Within r2SCAN, D019 Ti$_3$In [P6$_3$/mmc] (under biaxial strain of +1% in the (0001) plane, other dimensions fixed) is found to have a mean distance to the closest neighbouring atom of 2.938 Å, a distance from titanium to the closest atom in its first coordination shell of 2.934 Å and a longest Ti–neighbour distance in the first coordination sphere of 3.006 Å.
A15 Nb$_3$Au ((001)-plane biaxial strain: -1.2%) was studied in r2SCAN, where its cell volume per atom equals 17 A^3/atom. Experiment gives unstrained Nb3Au (Pm-3n) a volume of 17.66 Å³/atom (diffraction).